{"formula": "sodium bismuth sulfide NaBiS2", "sg": "R-3m, #166", "xc": "revPBE", "lowest optical phonon at the zone centre (negative if imaginary) [cm⁻¹]": 87.27}
{"formula": "scandium gallium nitride ScGaN2", "sg": "R-3m, #166", "case": "+0.5% biaxial strain parallel to (0001)", "xc": "PET-OMat-S (machine-learned potential)", "energy relative to the unstrained cell [meV/atom]": 0.760, "mean in-plane stress, positive in tension [GPa]": 2.280}
{"formula": "hexagonal BN", "case": "-2.4% biaxial strain parallel to (0001)", "xc": "vdW-DF-cx", "volume [Å³ per atom]": 8, "observed": "unstrained BN (P63/mmc): volume = 9.04 Å³/atom (diffraction)"}
{"formula": "HfTiSi2O8", "sg": "I-4m2", "case": "-1.2% biaxial strain in the (001) plane", "xc": "DFT-PBEsol", "remark": "doubtful", "mean electron effective mass [electron masses]": 3.14}